First-principles data

r²SCAN gives Ru7Ni in Fm-3m a density of 11.98 g/cc, a ⟨d_NN⟩ of 2.658 Å, a cell parameter a of 7.517 Å and a ⟨d_NN⟩ (Ni site, 12-fold coordination) of 2.658 Å.
PET-MAD-S 1.6 (machine-learned potential) predicts that WZ indium monoarsenide (uniaxially strained by +3% along [0001]) has a volume per atom of 28.9 Å^3/atom. Experiment gives unstrained InAs (F-43m) a volume of 27.79 Å³/atom (diffraction).
GGA-PBEsol predicts that SnIr2Cr in Fm-3m has a density of 15.11 g/cc, a ⟨d_NN⟩ of 2.706 Å, a cell parameter a of 6.250 Å and a ⟨d_NN⟩ (Ir site, 8-fold coordination) of 2.706 Å.
GGA-PBEsol gives chalcopyrite CdSiAs2 in I-42d (at 4 GPa) a theoretical bandgap energy of 0.94 eV. In the lab, CdSiAs2 (chalcopyrite, I-42d) at ambient pressure shows a band gap of 1.55 eV (at Γ).
GFN1-xTB (tight binding) gives BAl6P2As5 in Imm2 (+1% biaxial strain in the (001) plane, other dimensions held) an E_strain of 2.034 meV atom⁻¹ and a half-trace of the in-plane stress tensor (compression negative) of 1.581 GPa.
HSE gives SiGe in Pnnm a volume per atom of 21.3 Å^3/atom.
r2SCAN+rVV10 predicts that VWTa2Te8 in P3m1 (+0.8% biaxial strain parallel to (0001)) has a max. atomic spin moment m_s of 1.312 μB and a half-trace of the in-plane stress tensor (compression negative) of 0.942 GPa.
OFR2 predicts that Rh2USi2 in I4/mmm has a magnetic moment of 0.00 Bohr magnetons per atom.